Simulation summary

## MAX-phase Ti2AlN, neutral N antisite on the Al site (N(Al)), supercell size: 32 atoms, reference: pure elements
PBEsol results
remark: doubtful: it includes the strain energy of another functional's geometry
formation energy: 1.96 eV

## ordered InP0.8As0.2(100) surface in Imm2, no. 44, thickness t = 8.5 Å
PBE results
calculated band gap: 1.13 eV

## CoAl2(10-10) surface in P-3m1, no. 164, thickness t = 7.1 Å
PBE results
work function: 4.13 eV

## HfSSe, neutral vacancy on the Se sublattice (V(Se)) in a sheet, 36-atom supercell
HSE06 results
calculated widest gap near the Fermi level: 1.498 eV
largest spin moment on one atom: 0.000 μB

## ZrO2 in Pca21
revPBE results
calculated band gap: 3.78 eV
experiment: ZrO2 (phase not stated): band gap = 5.8 eV (gate oxide)

## L12 NaPb3
PBEsol results
lattice constant a: 4.850 Å
experiment: a = 4.884 Å (AuCu3 I type (L1_2))

## PdNi in R-3m, (10-10) surface, 6.1 Å film
PW91 results
net magnetic moment: 0.53 μB/atom

## NiCo2Si6(100) surface in Immm, no. 71, thickness t = 7.5 Å
LDA results
density of states within about 0.2 eV of the Fermi level: 0.527 states/eV per atom

## Al2AsSb in R3m
PBEsol results
hole mass (harmonic mean over directions): 0.191 m_e
shear modulus (Hill average): 32.88 GPa
Young's modulus (Hill average): 83.58 GPa
elastic constant C11: 109.5 GPa
elastic constant C12: 37.88 GPa

## ordered RuP0.5As0.5(010) surface in Pmc2_1, no. 26, thickness t = 19.5 Å
PBEsol results
density of states within about 0.2 eV of the Fermi level: 0.541 states/eV per atom

## WC-type niobium nitride(11-20) surface in P-6m2, no. 187, thickness t = 8.9 Å
PBEsol results
remark: doubtful: it includes the strain energy of another functional's geometry
surface energy: 3.17 J/m2

## BaCdPF in P4/nmm, no. 129
PBEsol results
lattice constant a: 4.299 Å
lattice constant c: 9.411 Å
density: 5.724 g/cm³
mean distance to the nearest neighbour: 2.655 Å
shortest distance between two atoms: 2.628 Å
experiment: a = 4.33 Å (powder)